First-principles data

According to r2SCAN+D3(BJ), MgBa₅ in C2/m has an electronic density of states near the Fermi level (within about 0.2 eV) of 1.425 states/eV per atom.

According to TM, Mn₃Si in Pm3̄m (constrained to the Mn₃Ge lattice) has an electronic density of states near the Fermi level (within about 0.2 eV) of 1.082 states/eV per atom, an average vF of 1.968 10⁵ m/s, a spin polarization ratio near the Fermi energy of 41.10 % and a maximum local spin moment of 1.801 Bohr magnetons. Experimentally, unstrained Mn3Si (Fm-3m) has an ordered moment of 0.19 μB (single crystal, for Mn, single-crystal neutron diffraction).

According to HSE06 hybrid DFT, Ag2Al3 in I4/mmm has an electronic density of states near the Fermi level (within about 0.2 eV) of 0.227 states/eV per atom.

According to r2SCAN meta-GGA, CuCo₃Ti₂ in R3̄m (remark: doubtful) has an electronic density of states near the Fermi level (within about 0.2 eV) of 0.933 states/eV per atom, a spin polarization ratio near the Fermi energy of -28.54 %, a Hill shear modulus of 63.57 GPa, a VRH Young's modulus of 168.8 GPa, a stiffness matrix element C11 of 316.9 GPa and a stiffness matrix element C12 of 128.1 GPa.

At the r2SCAN meta-GGA level, Lu₃PBi₂ in P3̄m1 (biaxially strained by -2.25% in the (0001) plane, cell otherwise fixed) shows an electronic density of states near the Fermi level (within about 0.2 eV) of 0.203 states/eV per atom and a ⟨σ∥⟩ (tension positive) of -3.819 GPa.

According to DFT (PBEsol), CuCoIrTi in F4̄3m (constrained to the TiIrCoAl lattice) has an electronic density of states near the Fermi level (within about 0.2 eV) of 1.117 states/eV per atom, an average vF of 2.057 10⁵ m/s, a spin polarization ratio near the Fermi energy of -53.14 %, a Hill shear modulus of 44.11 GPa, a VRH Young's modulus of 122.7 GPa and a stiffness matrix element C11 of 201.1 GPa.

At the r2SCAN meta-GGA level, BiInHf₄ in Cmmm shows an electronic density of states near the Fermi level (within about 0.2 eV) of 0.512 states/eV per atom.

At the WC level, Ga₃AsBi₂ in P4/mmm shows an electronic density of states near the Fermi level (within about 0.2 eV) of 0.466 states/eV per atom.

At the PBEsol+SOC level, AlFe₂Ti in P4/mmm (-1.5% (100) biaxial strain) shows an electronic density of states near the Fermi level (within about 0.2 eV) of 1.110 states/eV per atom, a maximum local spin moment of 0.327 Bohr magnetons and a maximum absolute m_orb over all atomic sites of 0.023 Bohr magnetons.

At the TM level, YTi2N3 in I4/mmm (+2% biaxial strain in the (001) plane, other dimensions held) (remark: doubtful: the average over energy may be far from the value at the Fermi level itself, and can even change the other way) shows an electronic density of states near the Fermi level (within about 0.2 eV) of 0.420 states/eV per atom.

According to MVS, Fe4PtPdNi2 in Cmmm (at 10 GPa) has an electronic density of states near the Fermi level (within about 0.2 eV) of 0.564 states/eV per atom, a spin polarization ratio near the Fermi energy of -55.32 % and a maximum local spin moment of 2.978 Bohr magnetons.

At the GAM level, La4NiPdN4 in Cmmm (+1.2% biaxial strain in the (001) plane) shows an electronic density of states near the Fermi level (within about 0.2 eV) of 0.222 states/eV per atom.

At the MS1 level, CuPdV₃ in I4mm (+3% (001) biaxial strain) shows an electronic density of states near the Fermi level (within about 0.2 eV) of 0.807 states/eV per atom.

According to DFT-LDA, Ti₄O₅ in I4/m (+1% (001) biaxial strain) has an electronic density of states near the Fermi level (within about 0.2 eV) of 0.466 states/eV per atom.

According to DFT-LDA, Sb3GaPAs3 in Cm (on the lattice of In3GaPAs3) has an electronic density of states near the Fermi level (within about 0.2 eV) of 0.404 states/eV per atom.

According to DFT-LDA, C1b MnNiSb (biaxially strained by +2.25% in the (001) plane, cell otherwise fixed) has an electronic density of states near the Fermi level (within about 0.2 eV) of 0.253 states/eV per atom, an average vF of 7.870 10⁵ m/s, a spin polarization ratio near the Fermi energy of 95.46 %, a maximum local spin moment of 3.749 Bohr magnetons, an elastic strain energy of 14.75 meV per atom and a ⟨σ∥⟩ (tension positive) of 6.285 GPa. When unstrained MnNiSb (F-43m) is measured, the ordered moment is 3.85 μB (for Mn, XMCD sum rules).